First-principles data

formula; symmetry; case; functional; remark; result; experimental value
HfZrSe4; C2/m, #12; -; DFT-LDA; doubtful: the gap is so narrow that the bands may be crossed or inverted; calculated energy gap 0.05 eV; -
rorisite (CaFCl); P4/nmm; -; WC; -; volume per atom 16.8 Å³ per atom; volume = 17.23 Å³/atom (diffraction)
wurtzite CdS(10-10) slab; P63mc, #186; film 14.3 angstroms in thickness; PBE0@PBE; -; calculated minimum direct energy gap 3.005 eV; bulk CdS (P63mc): band gap = 2.5 eV (298 K)
TiSnS4; I-4, #82; neutral Ti on the Sn site (TiSn), relative to the pure elements, supercell of 30 atoms; AM05; doubtful: it includes the strain energy of another functional's geometry; formation enthalpy -2.24 eV; -